First-principles data

At the HSE06 level, a 2D form of NiClI (under an in-plane biaxial strain of -1.2%) (remark: doubtful) shows a maximum local spin moment of 1.522 μB. According to r2SCAN, ordered Sc$_{0.5}$Al$_{0.5}$N in #122 has a ΔE$_f$ of -1.66 eV per atom. At the PBE+D3(BJ) level, fluorite-type SrF$_2$ ((001)-plane biaxial strain: +0.5%) shows an electron effective mass m* of 0.52 m₀. According to MACE-MPA-0 (machine-learned potential), Ba2HgZnO4 in P4/mmm (-1% biaxial strain in the (001) plane) (remark: without LO-TO splitting) has a highest Γ-point phonon frequency of 593 cm^-1. According to HSE06@PBE, SnCdTe2 in R3m (remark: doubtful: the gap is so narrow that the bands may be crossed or inverted) has a theoretical minimum direct band gap of 0.184 eV. According to PBEsol, Si2N2O in Cmc21 (-1% biaxial strain in the (001) plane) has a volume of 11.8 Å^3/atom. As measured, unstrained Si2N2O (Cmc21) has a volume of 11.70 Å³/atom (diffraction). According to r2SCAN, the scandium cobalt germanide Sc$_3$Co$_2$Ge$_3$ in #63 has a density of states N(E) averaged over approximately E$_F$ ± 0.4 eV of 0.597 states/eV per atom. At the PBE level, the hafnium zirconium oxide HfZr$_2$O$_6$ in #164 shows a direction-averaged hole mass m$_h$ (harmonic mean) of 0.722 m₀. According to PBE, L21 Ni$_2$MnSb has a ΔE$_f$ of -0.10 eV per atom. According to PBE+SOC, ordered In$_{0.5}$Ga$_{0.5}$Se$_{0.5}$Te$_{0.5}$ in #8 (remark: doubtful: it includes the strain energy of another functional's geometry) has a ΔE$_f$ of -0.31 eV per atom. At the SCAN level, Ga$_4$Al$_2$SbAs$_5$ in #156 shows a theoretical bandgap energy of 0.00 eV. According to PBEsol, the indium scandium nitride InSc$_2$N$_3$ in #71 has a theoretical minimum direct band gap of 1.578 eV.